Computed values

Compound; Symmetry; Case; Functional; Remark; Mean atomic volume [Å³/atom]; observed
Ni2GeSi; Pmc21; +1.5% biaxial strain in the (001) plane; SevenNet-l3i5 (machine-learned potential); -; 12.9; -
Ti; P6/mmm; -; CHGNet 0.3.0 (machine-learned potential); -; 17.4; Ti (P63/mmc): volume = 17.66 Å³/atom (diffraction)
beta-Si3N4; -; -; r²SCAN+D3(BJ); -; 10.4; volume = 10.40 Å³/atom (295 K, diffraction)
monoclinic Cu3Au2Co; P2/m, #10; +0.5% (001) biaxial strain; EAM (force field); -; 13.6; -
tetragonal Ni3Co3Fe2; P-4m2, #115; -0.8% (001) biaxial strain; MEAM (force field); -; 11.2; -
trigonal VWSeTe3; P3m1, #156; -; rev-vdW-DF2; -; 24.0; -
tetragonal Mg2GePBr3; P4/mmm, #123; -; PBE+D3; -; 23.8; -
rhombohedral AlInZn3O6; R3m, #160; +1% (0001) biaxial strain; PET-OMat-S (machine-learned potential); -; 12.1; -
1T-TiSe2; -; -; rev-vdW-DF2; -; 21.4; volume = 21.80 Å³/atom (diffraction)
Zr3STe5; P3m1; -3% biaxial strain in the (0001) plane; r²SCAN+D3(BJ); -; 28.2; -
trigonal Zn2MgS2Se; P3m1, #156; +1.5% (0001) biaxial strain; revPBE; -; 23.3; -
tetragonal MnTiBa2O6; P4/mmm, #123; -; MACE-MPA-0 (machine-learned potential); not the ground state; 13.0; -
orthorhombic AlTa; Cmmm, #65; -; DFT (r2SCAN); -; 16.6; -
rhombohedral Ag3Co2; R-3m, #166; -; DFT (PBE); -; 15.2; -
cubic Co2CaS4; Fd-3m, #227; -; DFT (r2SCAN); -; 18.4; -
orthorhombic AlIn3N2Sb2; Pmm2, #25; uniaxially strained by -0.8% along [010]; PET-MAD-S 1.6 (machine-learned potential); -; 22.0; -
trigonal Mo2STe3; P3m1, #156; +1% (0001) biaxial strain; rev-vdW-DF2; -; 23.6; -
orthorhombic Ti3HfO8; Cmmm, #65; -0.5% (001) biaxial strain; DFT (PBEsol); -; 10.8; -
trigonal BiInSe; P3m1, #156; -; PET-OMAD-S (machine-learned potential); -; 27.2; -
W3MoSi8; P2/m; -3% biaxial strain in the (010) plane; DFT (r2SCAN); -; 12.8; -
8H-ZnS; P63mc, #186; -; DFT (r2SCAN); -; 19.6; volume = 19.71 Å³/atom (8-layer polytype, diffraction)
rhombohedral Al2Ga2AsSb3; R3m, #160; uniaxially strained by -1.5% along [0001]; DFT (r2SCAN); -; 27.2; -
monoclinic Pt2Ir2GeSi3; Pm, #6; -; DFT (r2SCAN); -; 15.0; -
monoclinic Cd4S3Se; Cm, #8; -4.5% (001) biaxial strain; Stillinger-Weber (force field); -; 23.9; -
trigonal Pt2Se3Te; P-3m1, #164; +2% (0001) biaxial strain; PBE+D3(BJ); -; 21.0; -
trigonal AlGaN2; P3m1, #156; +1.5% (10-10) biaxial strain; PET-MAD-S 1.6 (machine-learned potential); -; 11.1; -
Si7C3; Imm2; at 16 GPa; PET-OMat-S (machine-learned potential); -; 11.9; -
Zr2Ni; I4/mcm; -; PET-OMat-S (machine-learned potential); -; 18.5; volume = 18.32 Å³/atom (diffraction)
hexagonal CoMnP; P-62m, #189; -; MACE-MPA-0 (machine-learned potential); -; 11.2; CoMnP (Pnma): volume = 11.64 Å³/atom (diffraction)
Nb2Ru4CuAl3; Amm2; -1.6% biaxial strain in the (010) plane; DFT (LDA); -; 13.7; -
orthorhombic ZrHf3O8; Amm2, #38; +1.5% (001) biaxial strain; DFT (PBE); -; 11.6; -
Fe2CoPdNi4; Pmmm; -0.75% uniaxial strain along [010]; PET-OMat-S (machine-learned potential); -; 11.6; -